We ran PBEsol on LaCuOTe (P4/nmm) and found that its lattice constant c is 9.189 Å. Experimentally, it has a = 4.181, c = 9.342 Å (Rietveld refinement of powder diffraction).

We ran HSE06 on indium nitride and found that its lattice constant c is 5.699 Å. In the lab, it shows a = 3.54, c = 5.705 Å (hexagonal).

We ran r2SCAN on CeCoIn5 (P4/mmm) and found that its lattice constant c is 7.504 Å. When it is measured, a = 4.613, c = 7.551 Å (time-of-flight neutron powder diffraction).

We ran r2SCAN on CuCrO2 (R-3m) and found that its lattice constant c is 17.136 Å. In experiments on it, a = 2.977, c = 17.111 Å (delafossite).

When B11 TiAg (P4/nmm) is calculated with PBE, the lattice constant c is 8.207 Å. In the lab, TiAg (P4/nmm) shows a = 2.9, c = 8.14 Å (B11).

We ran PBE on NiAs-type PtSn (P6_3/mmc) and found that its lattice constant c is 5.510 Å. When it is measured, a = 4.111, c = 5.446 Å (niggliite).

We ran PBEsol on tetragonal lanthanum dicarbide and found that its lattice constant c is 6.529 Å. Experiment gives it a = 3.934, c = 6.572 Å (CaC2 type, 297 K, neutron diffraction).

When LuAg2 (I4/mmm) is calculated with PBE, the lattice constant c is 9.183 Å. Measurements on it find a = 3.628, c = 9.113 Å (MoSi2 type).

When thallium(I) oxide (R-3m) is calculated with HSE06, the lattice constant c is 39.813 Å. As measured, it has a = 3.516, c = 37.67 Å (trigonal).

When strontium digermanide (P-3m1) is calculated with PBEsol, the lattice constant c is 5.069 Å. Measurements on SrGe2 (P-3m1) find a = 4.104, c = 5.165 Å (experimental value quoted from Evers et al.).

When hexagonal close-packed titanium is calculated with r2SCAN, the lattice constant c is 4.637 Å. In the lab, it shows a = 2.95, c = 4.68 Å (hcp, 298 K).

When D024 TiPd3 (P6_3/mmc) is calculated with PBEsol, the lattice constant c is 8.933 Å. Measurements on it find a = 5.489, c = 8.964 Å.

When tetragonal Fe2B (I4/mcm) is calculated with PBEsol, the lattice constant c is 4.159 Å. When Fe2B (I4/mcm) is measured, c = 4.25 Å.

We ran PBEsol on AlB2-type titanium diboride (P6/mmm) and found that its lattice constant c is 3.186 Å. Experimentally, TiB2 (P6/mmm) has a = 3.03, c = 3.21 Å (AlB2 type).

We ran r2SCAN on lanthanum oxytelluride (I4/mmm) and found that its lattice constant c is 13.150 Å. When it is measured, a = 4.123, c = 13.096 Å (diffraction).

We ran r2SCAN on AlB2-type NbB2 (P6/mmm) and found that its lattice constant c is 3.318 Å. When it is measured, a = 3.089, c = 3.3 Å (ε, AlB2 type).